calcio-olivine (dicalcium silicate), +1.2% biaxial strain parallel to (010); DFT-PBEsol; volume: 13.8 Å³/atom [measured: unstrained Ca2SiO4 (Pnma): volume = 14.02 Å³/atom (diffraction)]
AlGe2TaO6 [P4/mmm], at 20 GPa; DFT-PBEsol; volume: 10.5 Å³/atom
monoclinic KO3Cl; MACE-MPA-0 (machine-learned potential); volume: 19.1 Å³/atom [measured: volume = 17.05 Å³/atom (diffraction)]
ZrNbN2 [P4/mmm, #123]; MACE-MPA-0 (machine-learned potential) (remark: without LO-TO splitting); highest zone-center phonon: 425 cm-1
BiSbTe3, sheet, +1.5% biaxial strain in its plane; SevenNet-0 (machine-learned potential); energy relative to the unstrained cell: 1.901 meV/atom; mean in-plane stress, positive in tension: 0.589 N/m
ZnCr2O4 [I41/amd]; rigid-ion Morse (force field) (remark: doubtful; without LO-TO splitting); highest zone-center phonon: 846 cm-1 [measured: ZnCr2O4 (cubic normal spinel, Fd-3m): highest zone-centre phonon = 684 cm⁻¹ (powder, 300 K, Raman)]
Ba3Mg2Ta3Sb10 [Amm2, #38]; PET-MAD-S 1.6 (machine-learned potential) (remark: without LO-TO splitting); highest zone-center phonon: 258 cm-1
Cs2CrV4O13 [Cm, #8]; PBE+U; lattice constant a: 11.31 Å; lattice constant b: 11.27 Å; lattice constant c: 8.385 Å; β of the conventional cell: 132.2 °
ordered Ga0.4Al0.6As0.8Sb0.2 [R3m, #160]; LAK; computed smallest direct gap: 0.950 eV
Li2TaNbO6 [R-3], at 8 GPa; DFT-PBEsol; electron effective mass: 0.64 m_e
In5BN3P3 [Cm, #8]; DFT-PBE; density of states within about 0.4 eV of the Fermi level: 0.120 states/eV per atom
Ga6P5As [P3m1, #156]; GW (G0W0@PBE); computed smallest direct gap: 2.092 eV
Sr2Pd5Cd5 [P-6m2, #187], +2.4% biaxial strain in (0001), no Poisson relaxation; DFT-PBEsol; density of states within about 0.4 eV of the Fermi level: 0.425 states/eV per atom; energy relative to the unstrained cell: 12.37 meV/atom; mean in-plane stress, positive in tension: 3.625 GPa
SrAuSi3 [I4mm, #107], +2.25% biaxial strain in (001), no Poisson relaxation; revPBE+D3(BJ); computed band gap: 0.00 eV [measured: unstrained SrAuSi3 (BaNiSn3 type, I4mm): band gap = 0 eV (a metal, no gap)]
C5SnN8 [I-4, #82], at 6 gigapascals; DFT-PBEsol; volume: 8.4 Å³/atom
PbSn4Se5 [I4/mmm, #139], +1.6% biaxial strain parallel to (001); DFT-PBEsol; lattice constant a: 4.294 Å; lattice constant c: 29.82 Å; density: 6.504 g/cm³; mean distance to the nearest neighbour: 2.964 Å; shortest distance from Sn to its first shell of neighbours: 2.942 Å; longest distance from Sn to its first shell of neighbours: 3.036 Å